## dhcp Al [P63/mmc], initial symmetry P63/mmc
EAM (force field) results
cell volume per atom: 16.6 Å^3/atom
measured: Al (Fm-3m): volume 16.41 Å³/atom (diffraction)

## TaTi3Se8 [P-3m1]
PBE+D3(BJ) results
theoretical bandgap energy: 0.00 eV

## Ge1 Mg2 O8 Sn2 [C2/m]
DFT-PBE results
lattice constant a: 11.85 angstrom
lattice constant b: 3.141 angstrom
c-axis lattice parameter: 9.964 angstrom
density: 5.095 g/cc
average nearest-neighbour interatomic distance: 1.982 angstrom
β angle of the conventional unit cell: 121.2 °

## CoNiSi4 [R-3m]
optB86b-vdW results
mean density of states in a window of roughly ±0.2 eV centred on E_F: 0.179 states/eV per atom